Simulation summary

GaPO4 (P-43m)
functional: r2SCAN
computed band gap: 3.70 eV
lab value: GaPO4 (P3121): band gap = 7.1 eV

cubic germanium telluride (Fm-3m)
functional: r2SCAN+rVV10
computed band gap: 0.12 eV
lab value: GeTe (distorted rock salt, R3m): band gap = 0.6 eV

silicon ditelluride (SiTe2) (Ibam)
functional: rev-vdW-DF2
net spin moment: 0.00 μB per atom

WFe2P (I-42m)
functional: r2SCAN
net spin moment: 1.22 μB per atom

ScPtGe2As5 (P-1)
functional: r2SCAN+rVV10
computed band gap: 0.00 eV

Fe2Ga2Ge3 (P4/nmm)
functional: r2SCAN
volume per atom: 16.2 Å^3/atom

Ca4ScO4N (001) surface (I4/mmm)
functional: r2SCAN
surface formation energy: 0.65 J/m²

Mo3Ag2Si5 (P4/nmm)
functional: r2SCAN
formation energy: -0.32 eV atom⁻¹

TlMg2OsO6 (C2)
functional: PBE0
net spin moment: 0.00 μB per atom

FeRhO2(SO4) (C2)
functional: r2SCAN+U+rVV10
maximum local magnetic moment: 3.59 μ_B
magnetization: 0.00 T
E(lowest non-FM order) − E(FM): -19 meV per magnetic atom

CrTi2N3 (Immm), double counting: fixed, bands: r2scan, kelvin: 600
functional: r2SCAN+DMFT at 600 K with a fixed double counting, paramagnetic
DMFT spectral gap in the paramagnetic state: 0.0 eV
DMFT long-time local moment along one axis in the paramagnetic state, maximum over sites: 1.50 μ_B
largest equal-time local moment ⟨m_z²⟩^(1/2) from dynamical mean-field theory (DMFT): 2.17 μ_B

CoBrCl (I212121)
functional: r2SCAN+U
formation energy: -0.85 eV atom⁻¹

monoclinic lutetium oxide, ISPIN = 1
functional: r2SCAN
formation energy: -3.82 eV atom⁻¹
lab value: Lu2O3 (Ia-3): formation enthalpy = -1896 kJ/mol (298 K)

Co4Si7 (01-12) surface (R-3m), ISPIN = 1
functional: r2SCAN
electron work function: 5.06 eV

Nb4CrC4 (I4/m)
functional: PBEsol
net spin moment: 0.00 μB per atom

tetragonal FeV2O4
functional: r2SCANh
volume per atom: 10.7 Å^3/atom
lab value: FeV2O4 (Fd-3m): volume = 10.79 Å³/atom (diffraction)

ZnSnO (P1)
functional: r2SCAN+rVV10
volume per atom: 19.5 Å^3/atom

Si3PS (C2/m)
functional: r2SCAN+rVV10
formation energy: -0.24 eV atom⁻¹

cupric oxide (CuO) (C2/c)
functional: HSE06
computed band gap: 2.76 eV

Ag3O (R-3)
functional: r2SCAN
formation energy: -0.09 eV atom⁻¹

AuSe2 (P-3m1)
functional: optB86b-vdW
net spin moment: 0.00 μB per atom

Ta3C2 (R-3m)
functional: r2SCAN
mass density: 14.81 g cm⁻³
cohesive energy per atom: 8.53 eV atom⁻¹
DOS(EF): 0.245 per eV per atom

ZrMoO5 (P-1)
functional: r2SCAN+rVV10
volume per atom: 13.5 Å^3/atom

MnCoAs (Pnma)
functional: r2SCAN
bulk modulus B0: 90 GPa